DFT results

- Tm₅Pd₂Cd (space group I4/mcm, No. 140): r2SCAN density ρ 9.93 g/cm³, E_compound − E_competing phases 34 meV atom⁻¹, electronic density of states at the Fermi level N(EF) 0.92 per eV per atom
- ThRh₂Ge₂ (space group I4/mmm, No. 139): r2SCAN heat of formation -0.92 eV/atom
- Ru: the Ru(0001) surface with 2 Cl and 1 Cu added, and 1 Ru removed, structure d6b7ed: our DFT code (PBEsol) energy relative to the starting structure -0.30 eV
- Li6Al2GeO8 (space group P-1): r2SCAN magnetic moment per atom 0.00 μB per atom
- SiC: 4H-SiC with 1 Al and 3 C added, and 3 Si removed, structure ce632a: our DFT code (PBEsol) energy relative to the starting structure -10.14 eV
- Σ7(213̄0) ruthenium bicrystal with Hf solute at the interface: VASP (PBEsol) GB segregation energy -2.27 eV per solute, embrittlement energy -0.284 eV per solute, segregation energy of the least favorably bound solute -2.27 eV, GB expansion 0.863 angstrom
- Si: silicon with 2 Al and 1 As added, and 1 Si removed, in charge state +2, structure ebe12a: our DFT code (PBEsol) energy relative to the starting structure -0.44 eV
- Bi₂GeTe₄ (space group R3̄m, No. 166), compare: mixture: RPBE against the same mixture ΔE_RPBE vs. competing-phase mixture 28 meV atom⁻¹
- YNi (space group Pm-3m), (210) surface, no spin: r2SCAN surface energy σ 1.40 J/m²
- BaNi₄In(100) slab (space group F4̄3m, No. 216): r2SCAN work function Φ 3.07 eV
- CaPdSb(100) slab (space group F4̄3m, No. 216): r2SCAN work function Φ 3.81 eV
- GaAs, doped with 10^17.05 cm⁻³ Mg, grown at 800 °C with anion share 0.7: VASP (PBEsol with hybrid band edges) log10 hole carrier concentration (cm-3) 17.02, log10 of the compensating charge concentration in cm⁻³ 15.17, chemical-potential supersaturation -0.716 eV
- SnSe (dopant: Cu, doping density: 10^19/cm³, growth: 500 °C at anion share 1): VASP (PBEsol) log10 hole carrier concentration (cm-3) 20.11, acceptor energy level 0.000865 eV, log₁₀ solid solubility (cm⁻³) 19.43, chemical-potential supersaturation -0.0688 eV
- CoAuO2 (space group P63/mmc), (10-10) surface, against: TiO2: band alignment (HSE06, as a correction to r2SCAN) E_CBM − E_CBM(rutile TiO₂) at the HSE06 level 0.70 eV, HSE06 valence band offset Ev(rutile TiO₂) − Ev(material) -2.62 eV, limiting carrier injection barrier from rutile TiO₂ (HSE06) -2.62 eV
- Cs2Pd2Pt (space group R-3m): r2SCAN density ρ 5.44 g/cm³, cohesive energy of the solid 3.18 eV/atom
- crystal of GaN with magnesium doping of 10^17.8 per cm³, thermally annealed at 1100 °C following 1380 °C growth at anion share 1 under hydrogen at 10^0 bar: HSE (33% exact exchange) (remark: hydrogen from H2 or its compound with the anion, whichever gives it the lower chemical potential) acceptor energy level 0.461 eV
- MnO/MgO/Ag(100) under 2% compressive strain: VASP (PBE+U) workfunction 2.85 eV, ΔE_ord 36.2 meV, interfacial separation energy 0.357 J/m²
- Np₂Ni₃As₄(001) slab (space group Pm, No. 6): RPBE DFT-RPBE adsorption energy E_ads of H -0.25 eV
- BaGa2SiTe6 (space group C2/c): r2SCAN+rVV10 volume per atom 34.9 Å3/atom
- RhIn₂ (space group Fddd, No. 70): PBEsol heat of formation -0.36 eV/atom
- CsAc₂Te₃ (space group P3̄m1, No. 164): r2SCAN heat of formation -1.78 eV/atom
- CsY4In5 (space group P4/mmm): PBE volume per atom 30.0 Å3/atom
- DyRu2Si2 (space group I4/mmm): r2SCAN volume per atom 16.5 Å3/atom [experiment: volume 16.04 Å³/atom (diffraction)]
- BeUO₄ (space group Cmcm, No. 63): HSE06 calculated smallest direct band-gap energy Eg,dir 3.77 eV
- LiBa₂LuSi₂ (space group P4̄m2, No. 115): r2SCAN+rVV10 magnetic moment per atom 0.00 μB per atom
- KSiHS (space group C2/m, No. 12): r2SCAN+rVV10 density ρ 2.05 g/cm³, cohesive energy of the solid 3.55 eV/atom
- BaYSi₄N₇ (space group P6₃mc, No. 186): r2SCAN density ρ 4.62 g/cm³, E_compound − E_competing phases -16 meV atom⁻¹, cohesive energy of the solid 5.96 eV/atom [experiment: density 4.634 g/cm³ (powder, from X-ray cell)]
- Ba₂H₃Br (space group P3̄m1, No. 164): derived from our DFT code (HSE06), and from the study of doping limits (r2SCAN, against HSE06's band edges) energy span from the hole-doping limit to the electron-doping limit 1.39 eV
- NiSi₂-contacted silicon with a type-B interface and 1/3 Al occupancy of plane 0 at a doping level of 3×10²⁰/cm³: PBE interfacial separation energy 2.30 J/m²
- Pd₂Sb(101̄1) slab (space group P6̄2m, No. 189): RPBE DFT-RPBE adsorption energy E_ads of H -0.11 eV, DFT-RPBE adsorption energy E_ads of S -0.51 eV, hydrogen adsorption energy minus sulfur adsorption energy calculated with the RPBE functional 0.41 eV
- BaPt3 (space group R-3m), (10-14) surface: r2SCAN surface energy σ 1.10 J/m²
- BaAs₄O₆Te (space group P6/mmm, No. 191): optB86b-vdW heat of formation -1.50 eV/atom